Calculated properties

r2SCAN+rVV10 run on KPt2Al2 (I4/mmm) finished: volumetric mass density = 8.23 g/cm^3, energy relative to competing phases = 228 meV/atom, cohesion energy = 4.78 eV/atom, DOS at the Fermi level = 0.39 per eV per atom
r2SCAN+rVV10 run on Y4C2SeI2 (P-3m1) finished: net magnetic moment μ = 0.00 μB per atom
r2SCAN run on Na3N (P6/mmm) finished: volume = 19.9 A^3/atom; vs measured: Na3N (Pm-3m): volume 26.37 Å³/atom (293 K, diffraction)
PBEsol run on rock-salt ZrN (Fm-3m) finished: electrical resistivity due to phonon scattering at room temperature along the least resistive direction = 11.10 μΩ cm, resistivity anisotropy ρ_max/ρ_min = 1.00, phonon-limited electrical resistivity at 77 K from the Ziman formula = 0.92 μΩ cm, temperature coefficient of the phonon-limited resistivity at room temperature = 0.44 % per K, electron momentum relaxation time at room temperature (Drude model) = 5.5 fs, ħω_p (PBEsol) = 8.92 eV; vs measured: ZrN (Fm-3m): plasma energy 7.35 eV (film, 295 K, Drude-Lorentz fit to published optical spectra)
r2SCAN+rVV10, at 0 K, by one route run on NaNb2O4Br3 (Cmm2) finished: spontaneous polarisation = 27.9 μC cm⁻²
r2SCAN+rVV10 run on NaBaBiTe (P21/m) finished: E_f = -1.22 eV/atom
r2SCAN, of the electrons alone, at long wavelengths run on PbGe2Br3Cl3 (P1) finished: index of refraction = 2.099, optical anisotropy Δn = 0.281
r2SCAN run on RbPb(CO3)Cl (P-6m2) finished: net magnetic moment μ = 0.00 μB per atom
optB86b-vdW run on La2PI2 (P-3m1) finished: volume = 34.8 A^3/atom
r2SCAN run on Mn2PdAu (I4/mmm) finished: largest site-resolved magnetic moment = 4.15 Bohr magnetons, saturation magnetisation μ_0M_s = 0.00 T, magnitude of the spin polarisation P at the Fermi energy = 0.0 %, energy advantage of parallel spin alignment over the best alternative arrangement = -105.6 meV per magnetic atom
r2SCAN+D4 run on LiCuBrCl (R3m) finished: E_f = -1.18 eV/atom
r2SCAN run on YAlSi (P63/mmc) finished: net magnetic moment μ = 0.00 μB per atom
r2SCAN run on Mg2Os(CN)6 (Immm) finished: optical permittivity ε_opt = 2.30
r2SCAN with independent particles and HSE06's gap, at long wavelengths run on Hg2Sb4O5Br4 (C2) finished: Δn(ω→0) in the IPA = 0.230, zero-frequency IPA refractive index n(0) = 2.14
r2SCAN run on SrMg2Al2N4 (P4/m) finished: E_f = -1.27 eV/atom
r2SCAN, of the electrons alone run on NaNbI2Cl6 (P-1) finished: index of refraction = 2.104, optical anisotropy Δn = 0.471